Task: estimate the r²SCAN result for La2MgZn2 (P4/mbm).
Answer: D$_{calc}$ 5.32 g cm⁻³, energy above the convex hull of competing phases 43 meV atom⁻¹, atomization energy per atom 2.76 eV/atom and density of states at the Fermi level 0.88 per eV per atom

Task: estimate the HSEsol result for demicheleite-(Cl) (bismuth sulfochloride) (Pnma).
Answer: calculated lowest direct bandgap 2.68 eV, D$_{calc}$ 5.92 g cm⁻³ and energy above the convex hull of competing phases -33 meV atom⁻¹
When it is measured, the band gap is 1.89 eV (experimental value quoted from Springer Materials) and the density is 6.04 g/cm³ (298 K, X-ray).

Task: estimate the r²SCAN result for U$_{2}$TaC$_{3}$ (P6$_{3}$/mmc).
Answer: magnetic moment 0.00 μ_B/atom

Task: estimate the rev-vdW-DF2 result for BaSbO$_{2}$Cl (Cmcm).
Answer: average volume per atom 20.8 A^3/atom
In the lab, it shows a volume of 20.63 Å³/atom (diffraction).

Task: estimate the r²SCAN result for CsNaCo$_{4}$As$_{4}$ (Amm2).
Answer: D$_{calc}$ 5.84 g cm⁻³, energy above the convex hull of competing phases 10 meV atom⁻¹, atomization energy per atom 3.54 eV/atom and density of states at the Fermi level 0.35 per eV per atom

Task: estimate the r²SCAN result for BaCaCuHgO$_{4}$ (P4mm).
Answer: calculated lowest direct bandgap 1.21 eV

Q: What does r2SCAN+rVV10 give for Co2HfSi (P63/mmc)?
A: The magnetic moment is 0.00 μ_B/atom.

Task: estimate the PBEsol result for double perovskite strontium copper tellurate.
Answer: frontier d bandwidth W$_{d}$ 0.64 eV, maximum hopping amplitude t$_{max}$ of the frontier d bands 0.053 eV, dimension of the network formed by the dominant hoppings t$_{ij}$ 2 and frontier d-level spread 0.00 eV

Q: What does r²SCAN give for YMnSi (I4/mmm)?
A: The maximum local magnetic moment is 3.65 μ_B, the magnetization is 0.00 T, the magnitude of the spin polarisation P at the Fermi energy is 0.0 % and the lowest energy among non-FM spin configurations, referenced to FM is -85.1 meV per magnetic atom.

Q: What does PBE give for sulvanite-type Cu3NbS4 (P-43m)?
A: The magnetic moment is 0.00 μ_B/atom.

Q: What does PBE give for BaHo$_{2}$NiO$_{5}$ (Immm)?
A: The shear modulus of elasticity is 68 GPa and the Young's modulus E is 175 GPa.

Q: What does r²SCAN give for Ag$_{2}$SiP$_{2}$ (I-42d)?
A: The energy release (−ΔE) on reactive uptake of O$_{2}$ is 8.63 eV per molecule and the O$_{2}$ mass uptake (step 1) is 10.5 %.

Q: What does r²SCAN give for TlVF$_{6}$ (R-3m)?
A: The formation energy from the elements is -2.79 eV/atom.

Task: estimate the PBE result for ScNiGa (Pnma).
Answer: D$_{calc}$ 6.04 g cm⁻³, energy above the convex hull of competing phases -34 meV atom⁻¹, atomization energy per atom 4.50 eV/atom and density of states at the Fermi level 0.61 per eV per atom

Q: What does r2SCAN+rVV10 give for Li$_{4}$CoO$_{2}$F$_{3}$ (R-3m)?
A: The D$_{calc}$ is 3.72 g cm⁻³, the energy above the convex hull of competing phases is 1 meV atom⁻¹ and the atomization energy per atom is 4.62 eV/atom.

Task: estimate the r²SCAN result for MnNiAs (P-62m).
Answer: shear modulus of elasticity 52 GPa and Young's modulus E 136 GPa

Q: What does PBE give for SbB3O6 (C2)?
A: The average volume per atom is 11.9 A^3/atom.

Task: estimate the r²SCAN result for Ti$_{3}$GaB$_{2}$ (Pmmm).
Answer: magnetic moment 0.05 μ_B/atom

Task: estimate the r²SCAN result for Cs2CeI4Cl2 (I4/mmm).
Answer: D$_{calc}$ 4.09 g cm⁻³, energy above the convex hull of competing phases 31 meV atom⁻¹ and atomization energy per atom 3.28 eV/atom

Task: estimate the r²SCAN result for AuVS$_{2}$ (R3m).
Answer: bulk modulus K 76 GPa

Task: estimate the r²SCAN result for Ca3Cu2O4F2 (I4/mmm).
Answer: average volume per atom 12.1 A^3/atom

Q: What does r²SCAN give for Hf$_{6}$Re$_{2}$C$_{7}$ (P-3m1) (treated as non-magnetic)?
A: The D$_{calc}$ is 13.73 g cm⁻³, the atomization energy per atom is 7.87 eV/atom and the density of states at the Fermi level is 0.25 per eV per atom.

Q: What does r²SCAN give for K2CuPdCl5 (P4/mmm)?
A: The average volume per atom is 24.7 A^3/atom.

Q: What does r²SCAN give for LiNiN (Pmc2$_{1}$)?
A: The average volume per atom is 12.7 A^3/atom.

Q: What does PBE give for MnFe$_{2}$Co (F-43m)?
A: The magnetic moment is 2.00 μ_B/atom.

Task: estimate the r2SCAN+rVV10 result for CsSr$_{2}$Cl$_{5}$ (Imm2).
Answer: formation energy from the elements -2.73 eV/atom

Q: What does r²SCAN give for GdMg$_{2}$Tl$_{5}$ (P4/mmm)?
A: The maximum local magnetic moment is 7.34 μ_B, the magnetization is 0.43 T, the magnitude of the spin polarisation P at the Fermi energy is 5 % and the lowest energy among non-FM spin configurations, referenced to FM is 0.1 meV per magnetic atom.

Task: estimate the r²SCAN result for Ca$_{2}$PbO$_{4}$ (calcium plumbate) (Pbam).
Answer: D$_{calc}$ 6.04 g cm⁻³, energy above the convex hull of competing phases -41 meV atom⁻¹ and atomization energy per atom 4.98 eV/atom

Q: What does r²SCAN give for Ba2CoTeO6 (I4/mmm)?
A: The D$_{calc}$ is 6.85 g cm⁻³ and the atomization energy per atom is 4.91 eV/atom.

Q: What does r²SCAN give for TbTiSi (P4/nmm) (remark: 4f moments left out)?
A: The magnetic moment is 0.15 μ_B/atom.

Q: What does r²SCAN give for MnFeTaO6 (P-421m)?
A: The maximum local magnetic moment is 3.82 μ_B, the magnetization is 0.00 T and the lowest energy among non-FM spin configurations, referenced to FM is -96.7 meV per magnetic atom.

Q: What does r²SCAN give for Cr$_{3}$CP (Cmcm) (treated as non-magnetic)?
A: The D$_{calc}$ is 6.40 g cm⁻³, the atomization energy per atom is 4.39 eV/atom and the density of states at the Fermi level is 0.985 per eV per atom.